First-principles data

## Cs2HfF6 in P-3m1
PET-MAD, harmonic, on a structure that the potential relaxed and DFT didn't results
remark: without LO-TO splitting
top zone-centre optical mode: 564 1/cm

## K2Mn(SO4)2·2H2O in #2
LAK results
remark: in its own antiferromagnetic order
magnetic moment per atom: 0.00 μ_B/atom

## osmium sesquisilicide in #60, at the r²SCAN equilibrium geometry
RPA results
atomisation energy per atom: 6.55 eV per atom

## scheelite-type calcium molybdate
PBE+U results
remark: without LO-TO splitting
top zone-centre optical mode: 863 1/cm
measured: highest zone-centre phonon 880 cm⁻¹ (scheelite, powder, Raman)